Computed values

| formula | space group | case | functional | remark | result | experiment |
|---|---|---|---|---|---|---|
| tetragonal Ag<sub>3</sub>BiTe<sub>4</sub> | I-42m | - | PET-OMAD-S (machine-learned potential) | - | shear modulus (Hill average) 7.02 GPa; Young's modulus (Hill average) 19.98 GPa; elastic constant C11 49.43 GPa; elastic constant C12 39.75 GPa; elastic constant C13 40.34 GPa; elastic constant C33 48.57 GPa | - |
| tetragonal Br<sub>5</sub>NiRb<sub>2</sub> | I4mm | - | MS1 | - | volume 36.2 Å³ per atom | - |
| 4H-Ge | P63/mmc | -2.4% uniaxial strain along [11-20] | LDA | without LO-TO splitting | top optical phonon 295 cm⁻¹ | unstrained Ge (Fd-3m): highest zone-centre phonon = 301 cm⁻¹ (Raman spectroscopy) |
| tetragonal CFeMgNi<sub>2</sub> | P4/mmm | -1% uniaxial strain along [100] | MS-PBEl | - | calculated band gap 0.00 eV | - |
| orthorhombic Ca<sub>2</sub>Co<sub>4</sub>GeSbSi<sub>2</sub> | Amm2 | - | HISS | - | volume 15.8 Å³ per atom | - |
| hexagonal CaO<sub>3</sub>Pd | P6<sub>3</sub>22 | - | PBEsol | doubtful | mean electron mass 2.07 electron masses | - |
| Ti2GaGe3 | Amm2 | +2.4% biaxial strain in the (001) plane, other dimensions held | HSE06 | - | energy relative to the unstrained cell 18.14 meV/atom; mean in-plane stress, positive in tension 7.225 GPa | - |
| tetragonal CuNbNiTa | P4mm | - | HISS+SOC | - | density of states within about 0.2 eV of the Fermi level 0.342 states/eV per atom; mean Fermi velocity 4.517 10⁵ m/s | - |